Calculated properties

formula  symmetry  case  functional  result  experimental value
TiMn2ZnO6  R3  -0.75% biaxial strain parallel to (0001)  DFT-HSE06  lattice constant a 4.989 Å; lattice constant c 14.16 Å; density 5.207 g/cm³; mean distance to the nearest neighbour 1.906 Å; shortest distance from Mn to its first shell of neighbours 1.869 Å; longest distance from Mn to its first shell of neighbours 2.259 Å  -
PbO  Pnma  -  r2SCAN+rVV10  lattice constant a 12.06 Å; lattice constant b 3.498 Å; lattice constant c 3.546 Å; density 9.913 g/cm³; mean distance to the nearest neighbour 2.225 Å  PbO (litharge (tetragonal), P4/nmm): density = 9.35 g/cm³
Sn3GaMg4Ba2  P-4m2  uniaxial [001] strain of +0.5%  DFT-r2SCAN  lattice constant a 4.818 Å; lattice constant c 12.25 Å; density 4.657 g/cm³; mean distance to the nearest neighbour 3.045 Å; shortest distance from Ga to its first shell of neighbours 2.883 Å; longest distance from Ga to its first shell of neighbours 2.883 Å  -
AlB6N7  R3  -  DFT-HSE06  lattice constant a 6.726 Å; lattice constant c 10.25 Å; density 2.354 g/cm³; mean distance to the nearest neighbour 1.455 Å  -
Mg3P2  C2/m  -1.6% biaxial strain parallel to (001)  DFT-HSE06  lattice constant a 15.46 Å; lattice constant b 3.923 Å; lattice constant c 9.738 Å; density 2.310 g/cm³; mean distance to the nearest neighbour 2.514 Å; shortest distance from Mg to its first shell of neighbours 2.437 Å  unstrained Mg3P2 (cubic, anti-Mn2O3 type, Ia-3): density = 2.06 g/cm³
BiMgKF6  P312  at 3 GPa  DFT-HSE06  lattice constant a 5.753 Å; lattice constant c 5.085 Å; density 4.403 g/cm³; mean distance to the nearest neighbour 2.086 Å; mean distance from the F site to its 3 nearest neighbours 2.279 Å  -
Ag2CdZn3Ga2S8  P1  at 6 GPa  DFT-HSE06  lattice constant a 6.298 Å; lattice constant b 6.532 Å; lattice constant c 7.759 Å; density 4.787 g/cm³; mean distance to the nearest neighbour 2.292 Å; shortest distance from Ag to its first shell of neighbours 2.452 Å  -
C2Cl4N3P  Cmcm  -  r2SCAN+D3(BJ)  lattice constant a 7.014 Å; lattice constant b 12.80 Å; lattice constant c 8.615 Å; density 2.051 g/cm³; mean distance to the nearest neighbour 1.560 Å; shortest distance from Cl to its first shell of neighbours 1.740 Å  -
AlTiB4  P6/mmm  +1.5% biaxial strain parallel to (11-20)  DFT-r2SCAN  lattice constant a 3.034 Å; lattice constant c 13.26 Å; density 3.744 g/cm³; mean distance to the nearest neighbour 1.948 Å; shortest distance from B to its first shell of neighbours 1.737 Å; longest distance from B to its first shell of neighbours 1.757 Å  -
OsCsBr6  R-3m  -  DFT-HSE06  lattice constant a 7.385 Å; lattice constant c 19.92 Å; density 4.248 g/cm³; mean distance to the nearest neighbour 2.671 Å; shortest distance from Cs to its first shell of neighbours 4.155 Å; longest distance from Cs to its first shell of neighbours 4.155 Å  -
Al3Co2  P-3m1  -1% biaxial strain parallel to (11-20)  DFT-r2SCAN  lattice constant a 3.965 Å; lattice constant c 4.786 Å; density 5.027 g/cm³; mean distance to the nearest neighbour 2.380 Å; shortest distance from Co to its first shell of neighbours 2.380 Å; longest distance from Co to its first shell of neighbours 2.683 Å  -
AgCuTiF8  P3m1  at 4 GPa  DFT-r2SCAN  lattice constant a 6.276 Å; lattice constant c 3.991 Å; density 4.528 g/cm³; mean distance to the nearest neighbour 1.909 Å; shortest distance from F to its first shell of neighbours 1.851 Å; longest distance from F to its first shell of neighbours 1.999 Å  -
Ge5Si4C  Imm2  -3% biaxial strain in the (001) plane  DFT-r2SCAN  lattice constant a 3.645 Å; lattice constant b 3.688 Å; lattice constant c 27.43 Å; density 4.391 g/cm³; mean distance to the nearest neighbour 2.257 Å; shortest distance from Ge to its first shell of neighbours 2.144 Å  -
LiNbO3-type MgTiO3  R3c  +1.5% uniaxial strain along [1-100]  DFT-HSE06  lattice constant a 5.110 Å; lattice constant c 13.66 Å; density 3.916 g/cm³; mean distance to the nearest neighbour 1.882 Å; shortest distance from Mg to its first shell of neighbours 2.042 Å; longest distance from Mg to its first shell of neighbours 2.159 Å  MgTiO3 (LiNbO3-type, R3c): a = 5.077, c = 13.716 Å (quenched from 21 GPa and 1600 °C, measured at ambient pressure, powder X-ray diffraction); unstrained MgTiO3 (hexagonal, R-3): density = 3.85 g/cm³ (298 K)
rutile MoO2  P42/mnm  -0.75% biaxial strain parallel to (110)  DFT-r2SCAN  lattice constant a 4.626 Å; lattice constant c 3.165 Å; density 6.275 g/cm³; mean distance to the nearest neighbour 1.991 Å; shortest distance from Mo to its first shell of neighbours 1.981 Å; longest distance from Mo to its first shell of neighbours 2.040 Å  unstrained MoO2 (P21/c): density = 6470 kg/m³ (298 K); unstrained MoO2 (P42/mnm): a = 4.847, c = 2.814 Å (diffraction)
N3Br  Cmc21  at 4 GPa  HSE06+D3  lattice constant a 5.508 Å; lattice constant b 11.49 Å; lattice constant c 3.883 Å; density 3.296 g/cm³; mean distance to the nearest neighbour 1.347 Å; mean distance from the Br site to its first shell of neighbours 1.898 Å  -
CuRhTi6  I4/mmm  -  DFT-r2SCAN  lattice constant a 4.286 Å; lattice constant c 13.72 Å; density 5.976 g/cm³; mean distance to the nearest neighbour 2.708 Å  -
NiPdScCd  F-43m  -  DFT-r2SCAN  lattice constant a 6.381 Å; density 8.246 g/cm³; mean distance to the nearest neighbour 2.763 Å  -
Cu2SrO3  Pmmn  uniaxial [001] strain of -2%  DFT-PBEsol  lattice constant a 3.925 Å; lattice constant b 11.46 Å; lattice constant c 3.430 Å; density 5.654 g/cm³; mean distance to the nearest neighbour 2.005 Å; shortest distance from Cu to its first shell of neighbours 1.884 Å  -
Zn8NbMn3  P3m1  at 15 GPa  DFT-r2SCAN  lattice constant a 4.800 Å; lattice constant c 7.798 Å; density 8.335 g/cm³; mean distance to the nearest neighbour 2.489 Å; shortest distance from Mn to its first shell of neighbours 2.740 Å; longest distance from Mn to its first shell of neighbours 2.984 Å  -
A15 V3Au  Pm-3n  +0.75% biaxial strain in the (111) plane  DFT-r2SCAN  lattice constant a 4.855 Å; density 10.15 g/cm³; mean distance to the nearest neighbour 2.498 Å; shortest distance from V to its first shell of neighbours 2.427 Å; longest distance from V to its first shell of neighbours 3.006 Å; strain normal to the (111) plane -0.882 %  unstrained V3Au (A15, Pm-3n): a = 4.883 Å
NbGd3O7  C2221  at 10 GPa  DFT-PBEsol  lattice constant a 7.257 Å; lattice constant b 10.37 Å; lattice constant c 7.415 Å; density 8.053 g/cm³; mean distance to the nearest neighbour 2.074 Å; shortest distance from Gd to its first shell of neighbours 2.192 Å  -
GaAlAg4Y6  C2/m  -  DFT-r2SCAN  lattice constant a 15.36 Å; lattice constant b 5.118 Å; lattice constant c 8.851 Å; density 6.196 g/cm³; mean distance to the nearest neighbour 3.090 Å; β of the conventional cell 125.1 °  -
Ga3InPSb3  Amm2  -3% biaxial strain parallel to (100)  DFT-r2SCAN  lattice constant a 4.384 Å; lattice constant b 8.313 Å; lattice constant c 11.79 Å; density 5.567 g/cm³; mean distance to the nearest neighbour 2.498 Å; shortest distance from Sb to its first shell of neighbours 2.564 Å  -
Nb3HfSi2Ge2  Pm  -  DFT-r2SCAN  lattice constant a 5.107 Å; lattice constant b 3.751 Å; lattice constant c 6.850 Å; density 8.335 g/cm³; mean distance to the nearest neighbour 2.548 Å; β of the conventional cell 90.47 °  -
ZrW2S5Te  P3m1  -  r2SCAN+D3(BJ)  lattice constant a 3.352 Å; lattice constant c 18.89 Å; density 6.748 g/cm³; mean distance to the nearest neighbour 2.498 Å  -
Bi2Te3  P-3m1  +1% biaxial strain in the (0001) plane  HSE06+D3  lattice constant a 4.408 Å; lattice constant c 10.70 Å; density 7.384 g/cm³; mean distance to the nearest neighbour 3.091 Å; shortest distance from Te to its first shell of neighbours 3.051 Å; longest distance from Te to its first shell of neighbours 3.251 Å  unstrained Bi2Te3 (tetradymite, R-3m): density = 7.73 g/cm³
ZrHfCu4Se6  Pm  uniaxial [010] strain of +0.8%  r2SCAN+D3(BJ)  lattice constant a 6.944 Å; lattice constant b 3.786 Å; lattice constant c 9.939 Å; density 6.454 g/cm³; mean distance to the nearest neighbour 2.466 Å; shortest distance from Se to its first shell of neighbours 2.443 Å  -
CrCsTe2  R3m  at 1.5 GPa  DFT-PBEsol  lattice constant a 4.071 Å; lattice constant c 25.02 Å; density 6.105 g/cm³; mean distance to the nearest neighbour 2.951 Å; shortest distance from Te to its first shell of neighbours 2.724 Å; longest distance from Te to its first shell of neighbours 2.733 Å  -
TiSrO3  I4/m  -1% biaxial strain parallel to (001)  DFT-PBEsol  lattice constant a 12.09 Å; lattice constant c 3.740 Å; density 4.460 g/cm³; mean distance to the nearest neighbour 1.933 Å; shortest distance from Ti to its first shell of neighbours 1.791 Å; longest distance from Ti to its first shell of neighbours 1.940 Å  unstrained TiSrO3 (perovskite, Pm-3m): density = 5.12 g/cm³ (from unit-cell volume)
Zn5Cd3Se4Te4  R3m  -  DFT-r2SCAN  lattice constant a 4.275 Å; lattice constant c 84.69 Å; density 5.539 g/cm³; mean distance to the nearest neighbour 2.575 Å  -
Al2Ga4P3As3  Pm  uniaxial [100] strain of +2.4%  DFT-r2SCAN  lattice constant a 6.975 Å; lattice constant b 3.911 Å; lattice constant c 9.596 Å; density 4.127 g/cm³; mean distance to the nearest neighbour 2.398 Å; shortest distance from As to its first shell of neighbours 2.434 Å  -